Simulation summary

TlLiSe2(110) slab [I-42d], 10.5 Å thin film by DFT (PBEsol) => calculated direct band gap 1.180 eV
Pt7ZrSi2(100) slab [I4/mmm], 6.0 Å thin film by DFT (PBEsol) => calculated energy gap 0.00 eV
CoBr2 [P-3m1] by rVV10 => net magnetization 1.00 μ_B/atom
Zr3TiNb2Sb2 [I4mm] by DFT (r2SCAN) => bulk modulus B0 126 GPa
Mo3Ta2S5Se5 [Cm], isolated sheet, 2 layers thick by rVV10 => electronic DOS in a window of about ±0.2 eV centered on the Fermi energy 0.466 states/eV per atom
Fe2Lu [P6_3/mmc], neutral hydrogen at an interstitial site, simulation box of 36 atoms by DFT (r2SCAN) => electronic DOS in a window of about ±0.4 eV centered on the Fermi energy 0.780 states/eV per atom, spin polarization P close to the Fermi level -42.21 %, cell spin magnetic moment 42.02 Bohr magnetons, largest atomic spin magnetic moment 2.301 Bohr magnetons
HfSc3C2Sb2(11-20) slab [P3m1], 8.4 Å thin film by N12 => workfunction 3.31 eV
TaW2Mo8 [C2/m] by hybrid DFT (HSE06) (remark: doubtful: it includes the strain energy of another functional's geometry) => formation energy -0.06 eV atom⁻¹
AuCu2Sn4 [R-3m], (0001) surface, 8.9 Å film by optB88-vdW => electronic DOS in a window of about ±0.2 eV centered on the Fermi energy 0.428 states/eV per atom
Ba2Ca2SbBiS [I4mm] by DFT (PBEsol) (remark: without LO-TO splitting) => highest Γ-point phonon frequency 382 1/cm
ZrHf3Se3Te5 [P3m1] by HSE06+D3(BJ) => electronic DOS in a window of about ±0.4 eV centered on the Fermi energy 0.108 states/eV per atom
Cd2Mg2CsAs3 [P4mm], neutral cadmium monovacancy, pure-element reservoirs, 32-atom supercell by DFT (PBEsol) => formation energy 1.64 eV
LiO [P-6m2], neutral lithium monovacancy (site 2 of 2), simulation box of 48 atoms by hybrid DFT (HSE06) (remark: doubtful: a missing or small moment may come from starting with too little spin, or none) => calculated width of the largest electronic gap close to EF 3.998 eV, calculated ε(lowest unoccupied) − ε(highest occupied) 0.000 eV [expt.: undoped LiO (P63/mmc): optical gap 3.0 eV (powder, 295 K, UV/Vis diffuse reflectance)]
Co3FeGe(001) slab [Cmcm], 4.0 Å thin film by DFT (r2SCAN) => net magnetization 1.67 μ_B/atom
Cu2Co6Nb3Ta [Cm] by hybrid DFT (HSE06) => electronic DOS in a window of about ±0.4 eV centered on the Fermi energy 0.701 states/eV per atom
Ni6PtFe7 [P4/mmm] by DFT (PBEsol) => C13 168.4 GPa, C33 320.0 GPa, C44 138.9 GPa, largest atomic spin magnetic moment 2.650 Bohr magnetons, Poisson's ratio (Voigt–Reuss–Hill average) 0.293
MoTa2N3(110) slab [Pmc2_1], 8.2 Å thin film by HISS => electronic DOS in a window of about ±0.2 eV centered on the Fermi energy 0.259 states/eV per atom
NaCaCoH6 [F-43m] by SevenNet-0 (machine-learned potential) => min. optical phonon freq. at Γ (imag. as negative) -214.2 1/cm
Cu4PtCo(10-10) slab [P-3m1], 4.5 Å thin film by HSE12s (remark: doubtful) => workfunction 4.57 eV
Al2Mo5Ti [R-3m] by r2SCAN+SOC => electronic DOS in a window of about ±0.4 eV centered on the Fermi energy 1.072 states/eV per atom
HfMg2O4(100) slab [C2/m], 15.8 Å thin film by DFT (r2SCAN) => valence band maximum below the vacuum level 6.58 eV
Al3CuY3 [P-1], neutral aluminum monovacancy (next to 2 Al), simulation box of 28 atoms by hybrid DFT (HSE06) => electronic DOS in a window of about ±0.4 eV centered on the Fermi energy 0.664 states/eV per atom
Al2SrAs2 [P6_3/mmc] by PBEsol+D3(BJ) (remark: doubtful: it includes the strain energy of another functional's geometry) => formation energy -0.68 eV atom⁻¹
Y2La16Mg9 [Cm], pair in the far arrangement by DFT (r2SCAN) => closest separation of the Y atom pair 5.371 Å